DFT results

1. CuSnO3 (copper(II) stannate) (space group #2): r²SCAN+rVV10 volume 11.5 Å³ per atom
2. Ag2SiO3 (silver metasilicate) (space group #36): r²SCAN+rVV10 volume 13.2 Å³ per atom; vs measured: Ag2SiO3 (P212121): volume = 13.35 Å³/atom (diffraction)
3. BaBi2Si (space group #4): DFT (r2SCAN) volume 35.1 Å³ per atom
4. TlBiTe2 (thallium bismuth telluride) (space group #166): DFT (r2SCAN) volume 35.7 Å³ per atom
5. CsCl-type TiZn: DFT (r2SCAN) volume 15.2 Å³ per atom
6. Ga2O6TiZn (space group #8): DFT (r2SCAN) volume 10.7 Å³ per atom
7. O5SiSm2 (space group #14): r²SCANh volume 13.2 Å³ per atom
8. Cu2MoO4 (space group #148): r²SCAN+U+rVV10 volume 13.7 Å³ per atom
9. HfV2Co (space group Pmn21): DFT (r2SCAN) volume 14.6 Å³ per atom
10. AlCdGaS4 (space group #82): hybrid DFT (HSE06) volume 23.0 Å³ per atom
11. Pt2O3 (space group Cmc21): DFT (r2SCAN) volume 11.3 Å³ per atom
12. Cs2Ga6Ge3Te14 (space group #164): r²SCAN+rVV10 volume 33.9 Å³ per atom; vs measured: volume = 33.63 Å³/atom (293 K, diffraction)
13. Ge2Mo3 (space group #140): DFT (r2SCAN) volume 15.0 Å³ per atom
14. Bi2Cu4O (space group #2): r²SCAN+rVV10 volume 17.3 Å³ per atom
15. LiGaTe2 (lithium gallium telluride) (space group #33): r²SCANh volume 30.0 Å³ per atom
16. YSc2Fe4Ni2Si6 (space group I4/mmm): DFT (r2SCAN) volume 14.6 Å³ per atom
17. BF6Rh (space group #2): DFT (r2SCAN) volume 13.0 Å³ per atom
18. BaCr2Te4 (space group #62): r²SCAN+rVV10 volume 28.4 Å³ per atom
19. Sc3VCr2CH (space group #227): DFT (r2SCAN) volume 15.0 Å³ per atom
20. GaNbO6W (space group #2): DFT (r2SCAN) volume 10.8 Å³ per atom
21. Hf3N2 (space group #139): DFT (r2SCAN) volume 13.8 Å³ per atom
22. CuCdO2 (space group P2/c): r²SCAN+U volume 11.7 Å³ per atom
23. In3O6Sc (space group #5): DFT (r2SCAN) volume 12.8 Å³ per atom
24. CrIr2O7 (space group #71): r²SCAN+rVV10 volume 11.2 Å³ per atom
25. Li2S (lithium sulphide) (space group #164): DFT (r2SCAN) volume 14.2 Å³ per atom; vs measured: Li2S (Fm-3m): volume = 15.62 Å³/atom (diffraction)
26. BCo3FeSm (space group #191): DFT (r2SCAN) volume 12.8 Å³ per atom
27. Li15Mn4O13P7 (space group #111): hybrid DFT (HSE06) volume 11.9 Å³ per atom
28. MgSe3V2 (space group #187): r²SCAN+rVV10 volume 18.9 Å³ per atom
29. AlFe5 (space group #65): DFT (r2SCAN) volume 12.0 Å³ per atom
30. BiCu2InTe4 (space group #1): r²SCAN+rVV10 volume 29.4 Å³ per atom
31. KS2Y (space group #141): DFT (r2SCAN) volume 25.2 Å³ per atom; vs measured: KS2Y (R-3m): volume = 25.54 Å³/atom (293 K, diffraction)
32. CuGaSi2 (space group #139): DFT (r2SCAN) volume 15.6 Å³ per atom